crystal & space group & case & lab value & theory & remark & result \\
\hline
Hg$_{2}$MgSSe$_{2}$ & No. 156 & - & - & PBEsol & - & computed bandgap energy 0.00 eV \\
Ta5Pt2 & I4/mmm & - & - & r2SCAN & - & volume per atom 17.3 Å^3/atom \\
BaTi$_{2}$N$_{3}$ & No. 71 & - & - & HSE06 & - & K$_{0}$ 180 GPa \\
BeHF & No. 24 & -3% biaxial strain parallel to (100), zero out-of-plane strain & - & PBEsol & - & energy relative to the unstrained structure 3.784 meV per atom; average in-plane stress (tensile positive) -2.001 GPa \\
Ti$_{6}$W$_{3}$Ni$_{2}$Pd & No. 71 & - & - & r2SCAN & - & DOS near E$_{F}$ (about ±0.4 eV) 0.592 states/eV per atom; highest phonon frequency at q = 0 for the cell used in the calculation 307.5 cm^-1; energy relative to the composition-weighted average of Ti$_{2}$WNi and Ti$_{2}$WPd in their Fm$\bar{3}$m forms 1.883 meV per atom \\
In$_{2}$GaP$_{3}$ & No. 156 & - & - & r2SCAN & - & cell parameter a 4.070 angstrom; cell parameter along the c axis 20.00 angstrom; ρ$_{calc}$ 4.541 g cm⁻³; average nearest-neighbor distance 2.456 angstrom \\
MgSi$_{2}$O$_{5}$ & No. 63 & - & - & r2SCAN & without LO-TO splitting & highest optical phonon frequency at Γ 920 cm^-1 \\
In & No. 63 & - & - & LDA & without LO-TO splitting & highest optical phonon frequency at Γ 126 cm^-1 \\
Sb2Te3 & Fdd2 & - & Sb2Te3 (R-3m): shear modulus = 18 GPa (polycrystal, 300 K, resonant ultrasound), Young's modulus = 45 GPa (polycrystal, 300 K, resonant ultrasound), longitudinal speed of sound = 2.95 km/s (polycrystal, 300 K, resonant ultrasound), transverse speed of sound = 1.75 km/s (polycrystal, 300 K, resonant ultrasound), Debye temperature = 160 K (approximate value) & SevenNet-0 (machine-learned potential) & - & Voigt–Reuss–Hill shear modulus 4.19 GPa; polycrystalline Young's modulus (Hill) 11.54 GPa; ν$_{VRH}$ 0.378; longitudinal wave velocity of the polycrystalline aggregate 1.918 km/s; transverse wave speed c$_{T}$ in a polycrystalline solid 0.849 km/s; elastic Debye temperature θ$_{D}$ 86.55 K \\
Cd2GeO4 & I-42m & - & - & r²SCAN+D3(BJ)-ATM & - & computed E$_{g}$ (direct) 2.075 eV \\
CaAl$_{2}$O$_{4}$ & No. 11 & uniaxial strain ε = -1.2% along [100] & unstrained CaAl2O4 (P21/c): volume = 12.76 Å³/atom (diffraction) & r²SCAN-L & - & volume per atom 10.2 Å^3/atom \\
Sb$_{4}$Se$_{4}$BrCl$_{3}$ & No. 156 & uniaxial strain ε = -3.6% along [1$\bar{1}$00] & - & HSE06+D3(BJ) & - & computed bandgap energy 1.50 eV \\
BiYF$_{6}$ & No. 225 & - & - & PBEsol & - & K$_{0}$ 72 GPa \\
BeCd2O3 & Imm2 & on the lattice of BeMg2O3 & - & PBEsol & without LO-TO splitting & highest optical phonon frequency at Γ 1017 cm^-1 \\
SnGe$_{3}$C$_{2}$ & No. 156 & P = 2.5 GPa & - & PBEsol & - & volume per atom 16.4 Å^3/atom \\
K$_{2}$Li$_{4}$BiSb & No. 25 & - & - & r²SCAN+SOC & - & hole effective mass (harmonic mean over directions) 0.301 mₑ \\